Calculated properties

At the rev-vdW-DF2 level, α-SnS (remark: doubtful) shows a calculated smallest direct gap of 1.099 eV. As measured, it has a smallest direct gap of 1.28 eV (orthorhombic puckered-layer (Pmcn), 300 K, polarized reflection/transmission). At the PBE0@PBE level, GaAlN2 (R-3m, rhombohedral) (-2% isotropic strain within the (0001) plane) shows a calculated smallest direct gap of 5.241 eV. According to HSE06@PBE, ZnSnO3 (R32, rhombohedral) (+2% isotropic strain within the (0001) plane) has a calculated smallest direct gap of 2.946 eV. Experimentally, unstrained ZnSnO3 (R-3) has a band gap of 3.7 eV (powder, optical absorption). According to DFT-PBE, AlN (P63/mmc) (at 2 GPa) has a calculated smallest direct gap of 2.636 eV. Measurements on AlN (F-43m) find a smallest direct gap of 5.93 eV (film, spectroscopic ellipsometry).